Calculations on In2Al2NAs3 in Pmm2 (+1% uniaxial strain along [001]) with GFN1-xTB (tight binding) (remark: doubtful: it relaxed to a cell whose proportions differ from the given one's by over 8%) yield a strain energy per atom of 0.094 meV/atom and a σ_uniaxial (tensile > 0) of 0.154 GPa.
With WC, we obtain for α-cristobalite GeO2 in P4_12_12, no. 92 a directional harmonic mean hole mass ⟨1/mh*⟩⁻¹ of 2.743 m0.
With r2SCAN, we obtain for the Nb-Ta-Co-Cu compound NbTa3Co7Cu in P3m1, no. 156 (+3% shear strain between [1-100] and [0001]) a magnetization M of 0.82 Bohr magnetons per atom.
Calculations on lead ruthenium tantalum oxide (Pb2RuTaO6) in P4/mmm, no. 123 (+2% biaxial strain in the (110) plane) with optB88-vdW yield a theoretical band gap Eg of 0.00 eV.
With HSE06+D3, we obtain for C3H12GaN in R3m, no. 160 (at 4 GPa) a lattice parameter along the a axis of 8.502 Å, a lattice parameter c of 6.116 Å, a density ρ of 1.716 g/cc, an average nearest-neighbour interatomic distance of 1.218 Å, a minimum first-shell distance around H of 1.088 Å and a d_max from H to its first coordination shell of 1.546 Å. In the lab, C3H12GaN (R3m) at ambient pressure shows a = 9.297, c = 6.665 Å (150 K, diffraction).
Calculations on C4H9Cl2F3O3PTeSb in P2_1/c, no. 14 with SevenNet-l3i5+D3(BJ) (machine-learned potential) (remark: without LO-TO splitting) yield a highest-frequency Γ mode without LO–TO splitting of 3076 cm^-1.
Calculations on tungsten platinum germanide (WPtGe) in Pnma, no. 62 (on the lattice of TiPtGe) with r2SCAN yield an average nearest-neighbour interatomic distance of 2.419 Å and a mean distance d_avg of the 15 nearest atoms from the W site of 3.010 Å.
Calculations on HgIn4Sb4Te in R3m with PET-OMat-S (machine-learned potential) yield a bulk modulus of 36 GPa.
Calculations on the Co-Pt-Cu compound CoPtCu6 in P-6m2, no. 187 with r2SCAN yield a density ρ of 10.92 g/cc, an average nearest-neighbour interatomic distance of 2.551 Å, a lattice parameter along the a axis of 5.153 Å, a lattice parameter c of 4.201 Å and a mean distance d_avg of the 12 nearest atoms from the Cu site of 2.574 Å.
With HSE06, we obtain for scandium cobalt ruthenium carbide (Sc4CoRu3C8) in I-42m, no. 121 (at 1.5 GPa) a mean atomic volume of 11.0 A^3/atom.
With HISS, we obtain for hcp Co in P6_3/mmc, no. 194 (-1.6% uniaxial strain along [1-100]) a theoretical band gap Eg of 0.00 eV. Experimentally, unstrained Co (P63/mmc) has a band gap of 0 eV (a metal, no gap).
With TASK, we obtain for Se in C2/c, no. 15 a theoretical band gap Eg of 1.15 eV. Measurements on Se (hexagonal tellurium structure) find a band gap of 1.8 eV (298 K).
Calculations on C4HAs5 in P2_1/c, no. 14 with LDA yield a theoretical band gap Eg of 0.49 eV.
Calculations on barium hafnium zirconium fluoride (Ba2HfZrF12) in C222, no. 21 with PBEsol yield a theoretical lowest direct band-gap energy E_dir of 6.604 eV.
With WC, we obtain for the Au-Ag-In-Bi compound Au3AgIn3Bi2 in C222_1, no. 20 an average DOS within approximately ±0.4 eV of the Fermi level of 0.374 states/eV per atom.
With HSE06@PBE, we obtain for magnesium zinc molybdenum oxide (MgZnMo2O8) in P2, no. 3 (+0.75% shear strain between [010] and [001]) a theoretical lowest direct band-gap energy E_dir of 4.218 eV.
Calculations on zinc tin oxide (ZnSnO2) in Pmmn, no. 59 with SevenNet-0 (machine-learned potential) yield a lowest optical phonon frequency at Γ (imaginary shown as negative) of -60.67 cm^-1.
Calculations on ZrTi2SeS5 in Cm, no. 8 with r2SCAN+rVV10 yield a mean distance d_avg of the 6 nearest atoms from the Ti site of 2.459 Å.
With PBEsol, we obtain for chromium tantalum zirconium carbide (Cr2TaZrC4) in P2/m, no. 10 (remark: not the ground state) a longitudinal sound velocity vl (polycrystalline) of 7.414 km s⁻¹, a vt (polycrystal) of 4.336 km s⁻¹ and an elastic-constant Debye temperature TD of 663.0 K.
With r2SCAN, we obtain for ordered Hg0.5Cd0.5Te in P-4m2, no. 115 (remark: doubtful: the gap is so narrow that the bands may be inverted) a directional harmonic mean hole mass ⟨1/mh*⟩⁻¹ of 0.067 m0.
Calculations on the Mo-Pd compound Mo3Pd2 in I4/mmm, no. 139 with LDA (remark: doubtful: it includes the strain energy of another functional's geometry) yield a formation enthalpy of 0.01 eV per atom.
With MACE-MPA-0 (machine-learned potential), we obtain for tantalum niobium oxide (TaNbO5) in P4/nmm, no. 129 a mean atomic volume of 14.7 A^3/atom.
With r2SCAN+rVV10, we obtain for MnS6F2 in C2/m (-1.2% biaxial strain in the (010) plane) a largest local spin magnetic moment μ_spin of 4.546 Bohr magnetons, a strain energy per atom of 1.801 meV/atom and a mean in-plane stress (negative in compression) of -1.158 GPa.
With PBEsol, we obtain for antifluorite Rb2O in Fm-3m, no. 225 a mean atomic volume of 24.9 A^3/atom. When it is measured, the volume is 25.52 Å³/atom (diffraction).